α-Tb2Si2O7: theory against experiment

Volume: calculated: r2SCAN 12.04 Å³/atom | measured: 12.14 Å³/atom (diffraction)